Computed values

monoclinic Li2Ti6O13 (lithium hexatitanate) (C2/m, No. 12) by TASK → computed excess of the least direct gap over the band gap in TASK 0.02 eV
tetragonal RhPb2 (I4/mcm, No. 140) by r2SCAN → volume 22.2 Å³ per atom [experiment: volume = 21.64 Å³/atom (diffraction)]
orthorhombic Zr2Ni2Pd (Immm, No. 71), spin-orbit: if heavy by r2SCAN with the coupling to phonons → Sommerfeld coefficient γ in r2SCAN, with any correction for spin-orbit coupling 17.50 mJ/(mol K²)
CuCrTeO6 (P42nm) by r2SCAN+U → energy of formation -1.35 eV per atom